Within DFT (PBE), ordered Sc0.5Al0.5N in P4/mmm (lattice fixed to that of ScGaN2) (remark: without LO-TO splitting) is found to have a highest Γ-point phonon frequency of 562 1/cm. Within hybrid DFT (HSE06), Cu5Li3O4 in C2 (lattice fixed to that of In3Cu5O4) (remark: doubtful: a control may not isolate what it is meant to, or may not be quite as described) is found to have a computed band-gap energy of 2.79 eV. ordered Sc0.25Al0.25In0.5N in P2/m ((001) in-plane biaxial strain of -2%) was studied in DFT (PBE), where its strain energy equals 12.48 meV atom⁻¹ and its mean biaxial stress (tension positive) equals -8.987 GPa. Within DFT (PBEsol), Co3Ge2Hf3Si in P-6 is found to have a density ρ of 11.30 g/cm³, an average nearest-neighbor distance of 2.490 Å, a cell parameter a of 6.262 Å, a c of 3.832 Å and an average Hf-site bond length (15 nearest neighbors) of 2.932 Å. CdCuInO3 in P3m1 (at 15 GPa) was studied in DFT (r2SCAN), where its volume equals 11.2 A^3/atom. Within PET-OMat-S (machine-learned potential), ordered Ge0.2Si0.8C in I-4 is found to have a B0 of 197 GPa. GeO6Si2 in C222 (uniaxial [100] strain of +2%, laterally clamped) was studied in PBE0@PBE, where its computed band-gap energy equals 7.21 eV. Within DFT (PBE), Sn2GeSi5 in R3m (+1% biaxial strain in the (100) plane) is found to have a strain energy of 2.196 meV atom⁻¹ and a mean biaxial stress (tension positive) of 1.418 GPa. ordered PbS0.25Se0.5Te0.25 in R3m ((0001) in-plane biaxial strain of +1%) was studied in PET-OMat-S (machine-learned potential), where its volume equals 30.8 A^3/atom. Within PET-OMat-S (machine-learned potential), NaLiCl2 in P4/mmm is found to have a second-order elastic constant C44 of 16.58 GPa, a Poisson's ratio (Voigt–Reuss–Hill average) of 0.246, a polycrystalline longitudinal sound velocity of 4.921 km/s, a shear sound speed (polycrystalline) of 2.855 km/s and a θD from elastic constants of 345.2 K. Within PET-OMat-S (machine-learned potential), ordered Sc0.4In0.4Al0.2N in R3m ((0001) in-plane biaxial strain of +2.4%) is found to have a strain energy of 17.21 meV atom⁻¹ and a mean biaxial stress (tension positive) of 9.559 GPa. Mg2GeO4 in Fd-3m was studied in GLLB-SC (remark: doubtful: the pseudopotential, basis or grid may have caused an error), where its electron effective mass m* equals 0.39 mₑ. 2H-YCuO2 in P63/mmc (at 6 GPa) was studied in DFT (PBEsol) (remark: doubtful), where its harmonic average of the effective mass of holes over crystal directions equals 6.223 mₑ. ordered Ga0.75Al0.25N in Cm ((001) in-plane biaxial strain of +2%) was studied in HSE06@PBE, where its computed band-gap energy equals 3.14 eV. When Ga0.75Al0.25N (alloy) is measured, the optical gap is 4.2 eV (film, nanostructure, 10 K, approximate absorption edge, waveguide layer in GaN quantum dot heterostructure, photoluminescence excitation). zinc-blende CdTe (+3.6% uniaxial strain parallel to [001]) was studied in B3LYP+D3(BJ), where its computed band-gap energy equals 1.79 eV. When unstrained CdTe (F-43m) is measured, the band gap is 1.56 eV (bulk). Within PET-OMAD-S (machine-learned potential), InGa3O6 in R3 (+2.4% uniaxial strain along [0001], other dimensions held) (remark: without LO-TO splitting) is found to have a highest Γ-point phonon frequency of 622 1/cm. Al5BIn2N8 in P3m1 (at 1.5 GPa) was studied in HSE06@PBE, where its computed band-gap energy equals 2.09 eV. ordered Zn0.5Cd0.5Ga0.5Al1.5O4 in R3m ((0001) in-plane biaxial strain of +0.75%) was studied in MACE-MPA-0 (machine-learned potential) (remark: without LO-TO splitting), where its highest Γ-point phonon frequency equals 750 1/cm. CHgPd3 in Pm-3m was studied in MACE-MPA-0 (machine-learned potential), where its lowest Γ-point phonon frequency excluding acoustic modes (imaginary reported as negative) equals -101.0 1/cm. Within DFT (PBE), L12 FeNi3 in Pm-3m is found to have a volume of 11.1 A^3/atom. When FeNi3 (Pm-3m) is measured, the volume is 11.14 Å³/atom (diffraction). Within DFT (PBE), KCa4AsO3 in P-6m2 is found to have a heat of formation of -1.94 eV/atom. A sheet of MgAl2H8 (+1% biaxial strain in its plane) was studied in DFT (PBEsol), where its CBM depth below vacuum equals 3.33 eV. CaO4Zn3 in I-42m (uniaxial [100] strain of +1%, laterally clamped) was studied in DFT (r2SCAN), where its average nearest-neighbor distance equals 2.017 Å, its smallest first-neighbour distance of zinc equals 1.981 Å and its maximum first-shell bond length around zinc equals 2.000 Å. Within GFN1-xTB (tight binding), ordered Hf0.25Ti0.75O2 in P-4m2 ((100) in-plane biaxial strain of -0.5%) is found to have a computed band-gap energy of 1.51 eV. GeSi3 in P-4m2 (-1% biaxial strain in the (100) plane) was studied in HSE06@PBE, where its computed smallest direct gap equals 1.022 eV. Within DFT (r2SCAN), GeSi5W3 in Cm (uniaxial [010] strain of +3%, laterally clamped) is found to have a computed band-gap energy of 0.00 eV. Within LAK, CSi2O6 in C2 (remark: doubtful: it includes the strain energy of another functional's geometry) is found to have a heat of formation of -2.33 eV/atom. Within DFT-LDA, AgBiIn2 in P4/mmm is found to have a density ρ of 9.692 g/cm³, an average nearest-neighbor distance of 3.033 Å, a cell parameter a of 3.298 Å, a c of 8.607 Å and an average Bi-site bond length (10 nearest neighbors) of 3.373 Å. Within DFT (PBEsol), Ge3Si3TaW2 in Cm is found to have an average DOS within approximately ±0.2 eV of the Fermi level of 0.252 states/eV per atom. Within rev-vdW-DF2, PbWS3Se in P3m1 (at 3 GPa) is found to have a cell parameter a of 3.445 Å, a c of 11.89 Å, a density ρ of 7.694 g/cm³ and an average nearest-neighbor distance of 2.583 Å. Co2Fe3Ni in Cmmm was studied in DFT (PBE), where its net spin moment equals 2.05 Bohr magnetons per atom. AuEu2Pt in Fm-3m was studied in DFT (PBE), where its mean Fermi speed equals 2.513 10⁵ m/s and its maximum spin magnetic moment on a single atom equals 6.704 μB.